Al₂O₆PbSn (#155) by SevenNet-0 (machine-learned potential) => volume per atom 10.9 Å³ per atom
S₄SeSn₅ (#12) by GGA-PBE => volume per atom 25.6 Å³ per atom
GeSi₇ (#215), -1% [111] uniaxial strain by MACE-MPA-0 (machine-learned potential) => volume per atom 20.6 Å³ per atom
corundum-type titanium(III) oxide by GGA-PBEsol => volume per atom 10.2 Å³ per atom; vs experiment: volume 10.44 Å³/atom (diffraction)
magnesium tin nitride (MgSnN₂) (#122) by GGA-PBE => volume per atom 14.3 Å³ per atom
BiInPd₄ (#187), at 8 GPa by rSCAN => volume per atom 16.7 Å³ per atom
Al₂As₃In₃Sb₂ (#160) by r²SCAN => volume per atom 28.8 Å³ per atom
CuO₄Sr₂ (#139), +1.5% [001] uniaxial strain by vdW-DF => volume per atom 14.2 Å³ per atom
Ba₂O₆RuTi (#123) by GGA-PBEsol => volume per atom 12.5 Å³ per atom
Ga₃N₄Sc (#221) by LAK => volume per atom 10.2 Å³ per atom
MoTiV₄ (#216), +0.8% [001] uniaxial strain by CHGNet 0.3.0 (machine-learned potential) => volume per atom 14.4 Å³ per atom
NbS₂Se₂Sn (#156) by PBE+D3(BJ) => volume per atom 21.2 Å³ per atom
LaO₈ScTa₂ (#8), (001) in-plane biaxial strain of -0.75% by MACE-MPA-0+D3(BJ) (machine-learned potential) => volume per atom 13.3 Å³ per atom
NTiW (#8), (001) in-plane biaxial strain of -0.75% by AM05 => volume per atom 11.8 Å³ per atom
21R-silicon carbide by GFN1-xTB (tight binding) => volume per atom 11.3 Å³ per atom; vs experiment: SiC (P3m1): volume 10.34 Å³/atom (diffraction)
InN₃ScY (#63) by GGA-PBEsol => volume per atom 12.7 Å³ per atom
titanium carbide (TiC) (#156) by GFN1-xTB (tight binding) (remark: doubtful: it relaxed to a cell whose proportions differ from the given one's by over 8%) => volume per atom 12.8 Å³ per atom; vs experiment: TiC (Fm-3m): volume 10.13 Å³/atom (diffraction)
CGe₇ (#156) by r²SCAN => volume per atom 20.1 Å³ per atom
Ni₃Pt₅ (#35) by MEAM (force field) => volume per atom 13.6 Å³ per atom
As₂Cl₁₂Cs₄Mn (#166) by GGA-PBEsol => volume per atom 28.6 Å³ per atom
LuS₂Se₂Ta (#6) by PBE+D3(BJ) => volume per atom 22.6 Å³ per atom
RbSbF6 (R-3), +2.4% biaxial strain in the (10-10) plane by AM05 => volume per atom 18.4 Å³ per atom
O₅TiW (#107) by r²SCAN => volume per atom 17.4 Å³ per atom
CoFeO₆Pb₂ (#225), at 12 GPa by LDA => volume per atom 10.0 Å³ per atom
Cs2RuCl6 (Fm-3m) by GGA-PBEsol => volume per atom 28.6 Å³ per atom
As₃Ga₅InP₃ (#6) by GGA-PBEsol => volume per atom 22.1 Å³ per atom
C₅HfTa₂V₂ (#71) by PET-OMat-S (machine-learned potential) => volume per atom 10.7 Å³ per atom
Ta4VC5 (R-3m), -1% biaxial strain in the (0001) plane by PET-OMat-S (machine-learned potential) => volume per atom 10.7 Å³ per atom
AlB₇N₈ (#38) by rev-vdW-DF2 => volume per atom 9.3 Å³ per atom
Cl₄Cs₆O (#167), (0001) in-plane biaxial strain of -1% by GGA-PBE => volume per atom 40.2 Å³ per atom; vs experiment: unstrained Cl4Cs6O (R-3c): volume 38.18 Å³/atom (diffraction)
GeBi4Te7 (P-3m1) by rev-vdW-DF2 => volume per atom 33.3 Å³ per atom
thallium bismuth sulfide (TlBiS₂) (#166), at 1 GPa by BLYP => volume per atom 29.3 Å³ per atom; vs experiment: TlBiS2 (R-3m) at ambient pressure: volume 26.59 Å³/atom (295 K, diffraction)